Computed values

PET-MAD-S 1.6 (machine-learned potential) gives Mg$_4$Zn$_2$Se$_5$Te (#156) (remark: without LO-TO splitting) a highest phonon wavenumber at q = 0 (without LO–TO splitting) of 337 cm^-1. r2SCAN+D3(BJ) gives C$_2$H$_4$N$_2$S$_2$ (#14) (2 GPa) (remark: doubtful) an orientationally averaged effective hole mass (harmonic average) of 2.443 m0. MS-PBEl predicts that InGaAlSb$_3$ (#8) ([001] axis strained uniaxially by +3%) has a calculated min. direct gap of 0.316 eV. BEEF-vdW predicts that PdSiS (#29) has a formation enthalpy of -0.46 eV atom⁻¹. DFT-r2SCAN gives MgFeCl6 (R-3) (spins alternating (10-11) planes) a magnetic moment of 0.00 μB per atom. LAK predicts that CaB2S4 (Cccm) has a CBM effective mass of 0.60 m0. LDA+U gives Pr$_3$Sn (#221) a density of states N(E) averaged over approximately E$_F$ ± 0.2 eV of 1.802 states/eV per atom, a mean carrier speed at the Fermi energy of 1.619 10⁵ m/s, a spin polarisation in the vicinity of the Fermi level of 59.81 % and a largest atomic spin magnetic moment of 2.813 μ_B. DFT-r2SCAN gives Au$_4$Ag$_3$In$_3$Sn$_2$ (#160) a density of states N(E) averaged over approximately E$_F$ ± 0.4 eV of 0.338 states/eV per atom. DFT-PBEsol predicts that Lu$_3$SbO$_3$ (#12) has a mean distance between the Lu site and its first-shell neighbors of 2.197 Å. DFT-PBEsol gives CaMgHg$_2$Zn$_3$S$_7$ (#8) (1.5 GPa) a cell volume per atom of 22.2 Å³ per atom. DFT-r2SCAN predicts that ZnInPO (Pmc21) (-1.5% uniaxial strain along [100]) has a length of lattice vector a of 3.828 Å, a length of lattice vector b of 6.245 Å, a unit-cell parameter c of 5.926 Å, a calculated density of 5.325 g/cm³, a ⟨d$_{NN}$⟩ of 2.154 Å and a distance from phosphorus to the closest atom in its first coordination shell of 2.289 Å. rev-vdW-DF2 predicts that ScTeCl (#59) has a cell volume per atom of 28.4 Å³ per atom. DFT-r2SCAN gives VWZn (#156) ((11-20) in-plane biaxial strain of -2%) a calculated energy gap of 0.00 eV. DFT-r2SCAN gives YRh$_2$P$_2$ (#129) ([001] axis strained uniaxially by -1%) a density of states N(E) averaged over approximately E$_F$ ± 0.2 eV of 0.487 states/eV per atom, a total energy per atom referenced to zero strain of 0.948 meV atom⁻¹ and a uniaxial stress σ (positive in tension) of -1.886 GPa. DFT-HSE06 gives NiIr$_2$Cu$_{21}$ (#10) a calculated energy gap of 0.00 eV. PBEsol+SOC gives ZrMn2Pd9 (P4/mmm) a calculated energy gap of 0.00 eV. SOGGA11 predicts that CuGa$_4$MnSe$_8$ (#160) has a density of states N(E) averaged over approximately E$_F$ ± 0.4 eV of 0.239 states/eV per atom, a spin polarisation in the vicinity of the Fermi level of 28.18 % and a largest atomic spin magnetic moment of 3.688 μ_B. DFT-r2SCAN predicts that thortveitite-type indium disilicate (10 GPa) has a median photon energy hν for optical transitions of 12.11 eV. OFR2 predicts that La$_4$RhAg$_2$In (#166) (remark: doubtful: it includes the strain energy of another functional's geometry) has a formation enthalpy of -0.47 eV atom⁻¹. vdW-DF2 predicts that MnFeCo$_3$Ni$_3$ (#66) has a magnetic moment of 1.50 μB per atom. vdW-DF predicts that CuAgIn2S3Te (Cm) (remark: doubtful: it includes the strain energy of another functional's geometry) has a formation enthalpy of -0.45 eV atom⁻¹. DFT (LDA) gives zinc telluride (ZnTe) (#166) a cell volume per atom of 25.9 Å³ per atom. When ZnTe (F-43m) is measured, the volume is 28.08 Å³/atom (diffraction). DFT-r2SCAN gives Si3NbC2N2 (R3m) a formation enthalpy of -0.10 eV atom⁻¹. PET-OMat-S (machine-learned potential) gives defect chalcopyrite mercury gallium selenide a cell volume per atom of 27.2 Å³ per atom. DFT-PBEsol gives Sc$_3$PbO (#221) a cell volume per atom of 17.3 Å³ per atom. DFT-PBEsol gives Fe$_2$As$_2$O$_7$ (#14) a formation enthalpy of -1.12 eV atom⁻¹. PET-OMat-S+D3(BJ) (machine-learned potential) predicts that In$_3$AlN$_3$As (#6) ((100) in-plane biaxial strain of +2.4%) has a cell volume per atom of 17.5 Å³ per atom. DFT-PBEsol predicts that CsNa$_2$TaSe$_4$ (#121) has an isotropic shear modulus μ (Hill approximation) of 6.16 GPa, a modulus of elasticity (Hill average) of 16.68 GPa, a c$_{11}$ of 38.31 GPa, a c$_{12}$ of 17.12 GPa and a c$_{13}$ of 10.80 GPa. mBEEF predicts that NdAgIn$_3$ (#107) has a magnetic moment of 0.75 μB per atom. DFT-r2SCAN predicts that hexagonal close-packed aluminum (5 GPa) has a density of states N(E) averaged over approximately E$_F$ ± 0.2 eV of 0.375 states/eV per atom, a mean carrier speed at the Fermi energy of 14.92 10⁵ m/s and a relative enthalpy ΔH vs. the body-centered cubic structure of -81.64 meV atom⁻¹. MGGAC predicts that Zr$_8$SiC$_3$ (#166) has a density of states N(E) averaged over approximately E$_F$ ± 0.4 eV of 0.475 states/eV per atom. vdW-DF2 predicts that H$_5$AsCl$_2$ (#44) (remark: doubtful) has an orientationally averaged effective hole mass (harmonic average) of 3.513 m0.